| Compound | Symmetry | Case | Method | Remark | Result | experiment |
|---|---|---|---|---|---|---|
| Pd2Ni2GeSi3 | Pm | (001) plane strained biaxially by +1% | AM05 | - | D(E) averaged from about 0.2 eV below to about 0.2 eV above EF 0.299 states/eV per atom; total energy per atom referenced to zero strain 1.745 meV atom⁻¹; mean biaxial stress (tension positive) 2.081 GPa | - |
| Ti3Sn | Cmcm | -1% uniaxial strain along [010] | DFT (r2SCAN) | - | D(E) averaged from about 0.2 eV below to about 0.2 eV above EF 0.876 states/eV per atom; total energy per atom referenced to zero strain 1.020 meV atom⁻¹; σ_uniaxial (tensile > 0) -1.323 GPa | - |
| NiPt | P3m1 | (11-20) plane strained biaxially by +1.6% | DFT-PBE | - | D(E) averaged from about 0.2 eV below to about 0.2 eV above EF 1.555 states/eV per atom; spin polarization ratio near the Fermi energy -65.32 %; maximum site-projected spin moment 0.837 μB; total energy per atom referenced to zero strain 7.738 meV atom⁻¹; mean biaxial stress (tension positive) 5.718 GPa | unstrained Ni0.5Pt0.5 (alloy, Fm-3m): ordered moment = 0.28 μB (for Ni, magnetic diffuse neutron scattering) |
| Ti4Si3Ge | P2/m | -1.2% biaxial strain in the (001) plane | revPBE | - | D(E) averaged from about 0.2 eV below to about 0.2 eV above EF 0.557 states/eV per atom; total energy per atom referenced to zero strain 2.253 meV atom⁻¹; mean biaxial stress (tension positive) -2.018 GPa | - |
| ZrTiSi2 | Pmn2_1 | -3% [001] uniaxial strain | PBE+rVV10L | - | D(E) averaged from about 0.2 eV below to about 0.2 eV above EF 0.277 states/eV per atom | - |
| gadolinium cuprate (Gd2CuO4) | I4/mmm | (001) plane strained biaxially by +3% | DFT-PBE | doubtful | D(E) averaged from about 0.2 eV below to about 0.2 eV above EF 0.150 states/eV per atom; spin polarization ratio near the Fermi energy 24.40 % | - |
| B2 ruthenium aluminide | - | - | SCAN | - | D(E) averaged from about 0.2 eV below to about 0.2 eV above EF 0.735 states/eV per atom; average Fermi velocity 6.004 10⁵ m/s | - |
| TiSSe | P-3m1 | +2% uniaxial deformation along [1-100], cell otherwise fixed | PBE+D3(BJ) | - | D(E) averaged from about 0.2 eV below to about 0.2 eV above EF 0.273 states/eV per atom; total energy per atom referenced to zero strain 2.751 meV atom⁻¹; σ_uniaxial (tensile > 0) 2.572 GPa | - |
| FeB-type titanium monosilicide | - | +2% uniaxial deformation along [100], cell otherwise fixed | DFT-PBE | - | D(E) averaged from about 0.2 eV below to about 0.2 eV above EF 0.331 states/eV per atom; total energy per atom referenced to zero strain 3.979 meV atom⁻¹; σ_uniaxial (tensile > 0) 4.164 GPa | - |
| HfTi2VSi4 | Pmmm | - | DFT-PBE | - | D(E) averaged from about 0.2 eV below to about 0.2 eV above EF 0.604 states/eV per atom | - |
| Zn2TiMnO6 | P4/mmm | same cell size and shape as Cd2TiMnO6 | DFT-PBE | doubtful | D(E) averaged from about 0.2 eV below to about 0.2 eV above EF 0.151 states/eV per atom; spin polarization ratio near the Fermi energy 29.90 % | - |
| NbW | Pm-3m | - | DFT-PBEsol | - | D(E) averaged from about 0.2 eV below to about 0.2 eV above EF 0.582 states/eV per atom; average Fermi velocity 8.252 10⁵ m/s; G_Hill 87.45 GPa; aggregate Young's modulus Y (VRH) 234.9 GPa; C11 400.9 GPa; C12 173.6 GPa | - |